Q: What does PBEsol+DMFT give for Sc₂TiAuC (No. 123) (under 4 GPa pressure)?
A: The largest long-lived d-shell local moment in the paramagnetic state is 0.160 Bohr magnetons, the largest instantaneous d-electron local moment is 1.558 Bohr magnetons and the m*/m_band is 1.077.

Q: What does r²SCAN+D3(BJ)+SOC give for SrAg₅ (No. 216) (under 1.5 GPa pressure)?
A: The electronic DOS in a window of about ±0.2 eV centered on the Fermi energy is 0.486 states/eV per atom.

Q: What does PET-OMAD-S (machine-learned potential) give for WSe₃ (tungsten triselenide) (No. 204) (remark: without LO-TO splitting)?
A: The maximum zone-center phonon frequency (no LO-TO splitting) is 266 1/cm.

Q: What does DFT-HSE06 give for Zn₃S₂Te (No. 44)?
A: The computed E_gap is 2.1 eV.

Q: What does DFT-PBEsol give for chalcopyrite Ga₀.₅Al₀.₅N ((001) in-plane biaxial strain of -2.25%)?
A: The minimum optical phonon frequency ω_min at the Γ point (imaginary modes negative) is 208.5 1/cm, the orientation-averaged phonon thermal conductivity at 300 K is 104.8 W m⁻¹ K⁻¹, the κL (⊥ c, 300 K) is 100.5 W m⁻¹ K⁻¹, the c-axis lattice thermal conductivity at 300 K is 113.2 W m⁻¹ K⁻¹ and the mean phonon thermal conductivity κph at 300 K, excluding phonon-isotope scattering is 110.8 W m⁻¹ K⁻¹.

Q: What does SevenNet-l3i5+D3(BJ) (machine-learned potential) give for As₂Se₃ (diarsenic triselenide) (No. 164) ((0001) in-plane biaxial strain of +2.4%)?
A: The minimum optical phonon frequency ω_min at the Γ point (imaginary modes negative) is -28.16 1/cm.

Q: What does LAK give for orthorhombic CsPbBr3 (Pnma) (-0.8% uniaxial strain along [010])?
A: The computed minimum direct energy gap is 3.572 eV.

Q: What does DFT-HSE06 give for ZnSe (zinc monoselenide) (No. 160) (+2% biaxial strain in (0001), no Poisson relaxation) (remark: without LO-TO splitting)?
A: The maximum zone-center phonon frequency (no LO-TO splitting) is 227 1/cm.
When unstrained ZnSe (zinc blende, F-43m) is measured, the highest zone-centre phonon is 205 cm⁻¹ (powder, 300 K, Raman scattering).